{"compound": "B20 CoSi", "space_group": "P213", "measured": "bulk modulus 207 GPa", "method": "BLYP", "bulk modulus B [GPa]": 162}
{"compound": "spinel CdCr2S4", "space_group": "Fd-3m", "measured": "static permittivity 9.66 (spinel, 79 K)", "method": "PBE+U", "static dielectric constant": 11.7}
{"compound": "C₂CeNi", "space_group": "Amm2", "measured": "a = 3.875, b = 4.548, c = 6.16 Å (orthorhombic C2CeNi-type, 300 K, Amm2 setting, powder XRD, on the paper's own axes)", "method": "HSE06 hybrid DFT", "lattice parameter a [Å]": 3.879, "b [Å]": 4.524, "c [Å]": 6.107}
{"compound": "Rb(H2SeO3)(HSeO3)", "space_group": "P212121", "measured": "a = 5.919, b = 6.252, c = 17.951 Å (diffraction, on the paper's own axes)", "method": "r2SCAN0", "lattice parameter a [Å]": 5.919, "b [Å]": 6.267, "c [Å]": 17.751}
{"compound": "ilmenite nickel(II) titanate", "space_group": "R3̄", "measured": "static permittivity 18 (ceramic)", "method": "HSE06 hybrid DFT", "static dielectric constant": 18.8}
{"compound": "neodymium tetraboride", "space_group": "P4/mbm", "measured": "a = 7.219, c = 4.102 Å (tetragonal)", "method": "r2SCAN+rVV10", "lattice parameter a [Å]": 7.229, "c [Å]": 4.113}
{"compound": "ThSi2", "space_group": "P6/mmm", "measured": "volume 19.35 Å³/atom (diffraction)", "method": "OFR2", "mean atomic volume [Å3/atom]": 20.1}
{"compound": "perovskite sodium manganese trifluoride", "method": "PBE+U", "elastic stiffness c33 [GPa]": 86.8, "elastic stiffness c44 [GPa]": 21.3, "elastic stiffness c66 [GPa]": 24.5}
{"compound": "B2 AlPd", "method": "HSEsol", "mean atomic volume [Å3/atom]": 13.9}
{"compound": "Ge₃NaP₃", "space_group": "Pmc2₁", "measured": "volume 22.51 Å³/atom (93 K, diffraction)", "method": "vdW-DF2", "mean atomic volume [Å3/atom]": 24.9}
{"compound": "gupeiite (triiron silicide)", "measured": "a = 5.64 Å", "method": "MS2", "lattice parameter a [Å]": 5.547}
{"compound": "potassium metavanadate", "space_group": "Pbcm", "measured": "band gap 3.1 eV (powder, 295 K, diffuse reflectance)", "method": "HSE06 hybrid DFT", "calculated smallest direct gap [eV]": 4.82}
{"compound": "arcanite (potassium sulphate)", "measured": "a = 7.423, b = 5.722, c = 10 Å (50 K, diffraction, on the paper's own axes)", "method": "revPBE+D3", "lattice parameter a [Å]": 7.549, "b [Å]": 5.812, "c [Å]": 10.173}
{"compound": "AgAuTe₄", "space_group": "P2/c", "method": "AM05", "elastic stiffness c33 [GPa]": 87.1, "elastic stiffness c44 [GPa]": 17.7, "elastic stiffness c66 [GPa]": 30.5}
{"compound": "AsCNb₂ MAX phase", "measured": "Debye temperature 520 K (211 MAX phase, calorimetric)", "method": "rev-vdW-DF2", "longitudinal velocity of sound [km s⁻¹]": 6.91, "shear wave velocity [km s⁻¹]": 3.97, "Debye temperature (Θ_D) [K]": 537}
{"compound": "Ba₂O₁₅P₅Rb", "space_group": "Pc", "system": "r²SCAN-relaxed geometry", "method": "G0W0 from r2SCAN", "calculated VBM–CBM gap [eV]": 8.80}
{"compound": "hexagonal dinickel phosphide", "method": "r2SCAN+D4", "net magnetic moment μ [μ_B/atom]": 0.00}
{"compound": "KNbO3", "space_group": "Pm-3m", "measured": "KNbO3 (P4mm): volume 12.98 Å³/atom (diffraction)", "method": "DFT-LDA", "mean atomic volume [Å3/atom]": 12.4}
{"compound": "Cr₃Ir", "space_group": "Pm3̄n", "method": "HSE06 hybrid DFT", "ΔE_f [eV atom⁻¹]": 0.10}
{"compound": "BaV2O5(SeO3)", "space_group": "Pnma", "measured": "a = 13.929, b = 5.379, c = 8.985 Å (296 K, diffraction, on the paper's own axes)", "method": "DFT (PBEsol)", "lattice parameter a [Å]": 13.945, "b [Å]": 5.356, "c [Å]": 8.966}
{"compound": "Lu₅Sn₃", "space_group": "P6₃/mcm", "method": "r2SCAN+rVV10", "ΔE_f [eV atom⁻¹]": -0.78}
{"compound": "trimanganese tetraoxide", "space_group": "I4₁/amd", "measured": "bulk modulus 137 GPa (hausmannite, powder, isothermal, K' assumed 4, diamond anvil cell XRD)", "method": "PBE+U", "bulk modulus B [GPa]": 118}
{"compound": "Bi₃ClO₄", "space_group": "C2/c", "method": "r2SCAN, corrected for spin-orbit coupling", "calculated smallest direct gap [eV]": 2.80}
{"compound": "cementite-type Pd₃Si", "measured": "a = 5.735, b = 7.555, c = 5.26 Å (diffraction, on the paper's own axes)", "method": "AM05", "lattice parameter a [Å]": 5.731, "b [Å]": 7.532, "c [Å]": 5.240}
{"compound": "AlO₈Te₂V", "space_group": "P2₁/c", "system": "based on the r²SCAN-rVV10 crystal structure", "measured": "band gap 2.9 eV (UV-vis diffuse reflectance)", "method": "B3LYP", "calculated smallest direct gap [eV]": 4.29}
{"compound": "Sc₅Sn₃", "space_group": "P6₃/mcm", "method": "BEEF-vdW", "ΔE_f [eV atom⁻¹]": -0.64}
{"compound": "cubic indium(III) oxide", "measured": "In2O3 (phase not stated): Young's modulus 160.03 GPa (film, 298 K, crystallised by plasma bombardment at -800 V bias, on glass, 30 nm indentation depth, nanoindentation)", "method": "HSE06+D3", "G (polycrystalline average) [GPa]": 67.9, "aggregate Young's modulus [GPa]": 181, "ν (polycrystalline)": 0.333, "elastic stiffness c11 [GPa]": 269, "elastic stiffness c12 [GPa]": 137, "elastic stiffness c13 [GPa]": 137}
{"compound": "cubic lutetia", "measured": "bulk modulus 139 GPa (293 K)", "method": "r2SCAN meta-GGA", "bulk modulus B [GPa]": 155}
{"compound": "C54 TiSi2", "space_group": "Fddd", "measured": "volume 14.14 Å³/atom (diffraction)", "method": "MACE-MPA-0 (a learned potential that was trained on PBE), at its own relaxed structure and not DFT's", "mean atomic volume [Å3/atom]": 14.0}
{"compound": "Mn₇O₁₂Si", "space_group": "I4₁/acd", "method": "r2SCAN+D4", "G (polycrystalline average) [GPa]": 72.6, "aggregate Young's modulus [GPa]": 193, "ν (polycrystalline)": 0.331, "elastic stiffness c11 [GPa]": 282, "elastic stiffness c12 [GPa]": 135, "elastic stiffness c13 [GPa]": 141}
{"compound": "Li2SO4·H2O", "space_group": "P21", "measured": "volume 10.33 Å³/atom (diffraction)", "method": "LAK", "mean atomic volume [Å3/atom]": 10.1}
{"compound": "farringtonite (trimagnesium phosphate)", "measured": "volume 10.99 Å³/atom (diffraction)", "method": "r2SCAN+rVV10", "mean atomic volume [Å3/atom]": 12.0}